First-principles data

When AsTa (I41md) is measured, a = 3.435, c = 11.641 Å (body-centred tetragonal NbAs type, literature crystal structure determination). PBE gives AsTa (I4₁md) a cell length a of 3.465 Å, a lattice parameter c of 11.76 Å, a theoretical density of 12.04 g/cm^3, an average nearest-neighbor distance ⟨dNN⟩ of 2.624 Å and a closest atom–atom distance of 2.624 Å. In the lab, Br3Cr (R-3) shows a saturation moment per atom of 0.75 μB (layered rhombohedral, magnetization). HSEsol gives rhombohedral Br₃Cr a magnetization M of 0.75 μB per atom. PBE predicts that a Hg-for-Al substitution (Hg_Al) (next to 3 Ag, 6 Al and 3 Cu) in AgAl₂Cu₂ (R3m) (sublattice concentration 1/14) has a density of electronic states g(E) within roughly 0.4 eV on either side of the Fermi level of 0.322 states/eV per atom. PBEsol predicts that Ga₂InO₆Sc (R3) has a me* of 0.29 m_0. PBE predicts that AlC₂GaZr₄ (P6̄m2) has a density of electronic states g(E) within roughly 0.4 eV on either side of the Fermi level of 0.394 states/eV per atom. AM05 predicts that Zr at a substitutional site (Zr_Hf) in Hf (Cmcm) (12.5% Zr-doped, under +0.75% (101̄0) epitaxial strain) has a density of electronic states g(E) within roughly 0.4 eV on either side of the Fermi level of 0.916 states/eV per atom. HSE06@PBE gives Ca₄Cl₅F₃ (P4̄3m) a theoretical VBM–CBM gap of 6.59 eV. PBEsol predicts that a Sb-for-vanadium substitution (Sb_V) in As₂CCa₃V (P6̄m2) (sublattice concentration 1/4) has a density of electronic states g(E) within roughly 0.4 eV on either side of the Fermi level of 0.549 states/eV per atom, a spin polarization around the Fermi energy of 14.85 %, a total spin moment per cell of 5.541 μ_B and a highest spin magnetic moment among all atomic sites of 1.488 μ_B. LDA predicts that Ge₄SSeTe₂ (Pm) (remark: doubtful: it includes the strain energy of another functional's geometry) has an E_f of -0.09 eV atom⁻¹. PBE gives a neutral C interstitial in TiSiC2 (P63mc) (32-atom cell, from the pure elements) a defect formation energy of 1.61 eV. PBE+D3(BJ) predicts that a Sn-for-Hf substitution (Sn_Hf) (site 2 of 2) in Hf₂Se₃Te₃Zr (P3m1) (sublattice concentration 1/8) has a density of electronic states g(E) within roughly 0.4 eV on either side of the Fermi level of 0.238 states/eV per atom. PBE+D3(BJ) gives orthorhombic Cu₂GeSe₃(100) (Imm2) (6.1-Å-thick slab) a density of electronic states g(E) within roughly 0.2 eV on either side of the Fermi level of 0.394 states/eV per atom. Experimentally, Cu3KS2 (C2/m) has a volume of 18.23 Å³/atom (diffraction). PBEsol predicts that Cu₃KS₂ (C2/m) has a volume of 17.2 Å3/atom. PBEsol predicts that BGa₃P₄ (P4̄3m) has a theoretical density of 4.040 g/cm^3, an average nearest-neighbor distance ⟨dNN⟩ of 2.153 Å, a cell length a of 5.209 Å, a mean nearest-neighbour (NN) distance of boron for a coordination number of 4 of 2.044 Å and a mean nearest-neighbour (NN) distance of gallium for a coordination number of 4 of 2.335 Å. HSE06@PBE gives C substituting for N (next to 1 Ge and 2 Si) in Ge3Si3N8 (P-6) (6.25% C) a theoretical largest spacing between adjacent energy levels near the Fermi level of 2.181 eV, a theoretical energy gap between occupied and unoccupied states of 2.021 eV, a total spin moment per cell of 1 μ_B and a highest spin magnetic moment among all atomic sites of 0.234 μ_B. optB88-vdW predicts that GaO₆Sc₃ (R3) has an E_f of -3.54 eV atom⁻¹.